Pd replacing Ni (site 2 of 3) in rhombohedral Ba₆Ni₅O₁₅ (R32) (sublattice concentration 1/5) was studied in r2SCAN (remark: doubtful), where its substitution energy E_sub equals 1.08 eV.
Sn5S6Se4 (C2/m) was studied in HISS, where its computed Eg^dir equals 2.040 eV. Measurements on SnS1.2Se0.8 (alloy, P-3m1) find a band gap of 1.71 eV (300 K, piezoreflectance).
Within r2SCAN, Mo replacing Ni in L12 MnNi₃ (Pm-3m) (8.33% Mo doping) (remark: doubtful) is found to have a lattice parameter a of 3.578 Å, a ⟨dNN⟩ (dopant site, 12-fold coordination) of 2.559 Å and a lattice volume change on a per-atom basis of 2.536 %.
A neutral Y-on-Al antisite (next to 5 Al, 2 Y and 3 Zn) in triclinic Y₃Zn₄Al₇ (P-1) (simulation box of 28 atoms) was studied in HSE06, where its density of states N(E) averaged over approximately EF ± 0.4 eV equals 0.321 states/eV per atom.
Al3InSbTe3 (Immm) was studied in PET-MAD-S 1.6 (machine-learned potential), where its average volume per atom equals 25.4 Å^3/atom.
LiSn2BiSe4 (P2/m) was studied in r2SCAN, where its lattice parameter a equals 7.190 Å, its lattice parameter b equals 4.206 Å and its length of lattice vector c equals 7.202 Å.
Within v2-sregTM, orthorhombic Pt₂Pd₅Al (Pbam) is found to have a density of states N(E) averaged over approximately EF ± 0.4 eV of 1.027 states/eV per atom.
Within PBEsol, Sc4Ag2CuAl (R-3m) is found to have a density of states N(E) averaged over approximately EF ± 0.4 eV of 0.891 states/eV per atom.
Within r2SCAN, the (110) surface of Mg3Zn2Sn (P4/mmm) (11.7 Å film) is found to have a workfunction of 3.98 eV.
Cl replacing S (3-fold site) in Chevrel-phase UMo₆S₈ (6.25% Cl doping) was studied in SOGGA, where its density of states N(E) averaged over approximately EF ± 0.4 eV equals 0.470 states/eV per atom, its spin polarization around the Fermi energy equals 86.41 %, its total spin moment per cell equals 5 μ_B and its maximum local spin moment equals 2.409 μ_B.
Within PBEsol, monoclinic Ga₂AlAs₃ (Cc) is found to have an average volume per atom of 22.7 Å^3/atom.
Bi replacing Se (site 1 of 2) in orthorhombic ordered GaSe₀.₅S₀.₅ (Pmn2₁) (sublattice concentration 1/8) was studied in SG4 (remark: doubtful: it includes the strain energy of another functional's geometry), where its substitution energy E_sub equals 2.15 eV.